DFT results

Experiment gives Bi4Si3O12 (I-43d) a volume of 14.32 Å³/atom (diffraction). According to HSE06, eulytite (Bi4Si3O12) has a volume per atom of 14.6 Å³ per atom.

In the lab, CuBa2TeO6 (I4/m) shows a volume of 13.50 Å³/atom (diffraction). At the r2SCAN+U level, CuBa2TeO6 [I4/mmm] shows a volume per atom of 13.6 Å³ per atom.